First-principles data

Calculations on tetragonal zirconia with LDA yield a volume per atom of 10.8 A^3/atom. In experiments on it, the volume is 11.13 Å³/atom (diffraction).